[MS-B86bl] LuB2C2 (P4/mbm, no. 127): electronic DOS in a window of about ±0.2 eV centered on the Fermi energy = 0.160 states/eV per atom
[PBEsol] PtNiGeSi (Pmm2, no. 25), P = 5 GPa (remark: without LO-TO splitting): highest optical phonon frequency at Γ = 402 cm⁻¹
[HISS] Cu2SiS3 (Imm2, no. 44): calculated lowest direct bandgap = 1.687 eV; vs experiment: Cu2SiS3 (Cc): band gap 2.56 eV (powder)
[MS2] BaGeP (P-6m2, no. 187): electronic DOS in a window of about ±0.2 eV centered on the Fermi energy = 0.444 states/eV per atom, average vF = 6.500 10⁵ m/s
[HSE06] CuIr3 (Cmmm), -2.4% uniaxial strain along [100] (remark: without LO-TO splitting): highest optical phonon frequency at Γ = 245 cm⁻¹
[r2SCAN] CsAcSeTe (R3m, no. 160), [0001] axis strained uniaxially by -2.4%: atomic volume = 42 Å^3/atom
[rev-vdW-DF2] 1T-palladium diselenide, [0001] axis strained uniaxially by +1%: atomic volume = 21 Å^3/atom; vs experiment: unstrained PdSe2 (Pbca): volume 21.20 Å³/atom (diffraction)
[HSEsol] BeLi2Cl4 (I-42m): calculated bandgap energy = 7.5 eV
[r2SCAN] Ag3NbS2Te2 (Cmm2, no. 35): electron band mass = 1.06 m_0
[r2SCAN+D3(BJ)] vanadium(IV) sulfide (P63mc, no. 186) (remark: doubtful): formation energy = -1.1 eV atom⁻¹
[PET-OMat-S (machine-learned potential)] In3Se2S2 (C2/m), -4.5% biaxial strain in the (001) plane: minimum optical phonon frequency ω_min at the Γ point (imaginary modes negative) = 52.50 cm⁻¹
[r2SCAN] Ti-V-Au compound Ti2V2Au (I4/mmm, no. 139): phonon-limited basal-plane resistivity at room temperature = 43.56 μΩ cm, c-axis resistivity due to electron-phonon scattering at room temperature = 76.08 μΩ cm, total EPC strength λ = 0.749, electron mean free path (EMFP) at room temperature = 2.439 nm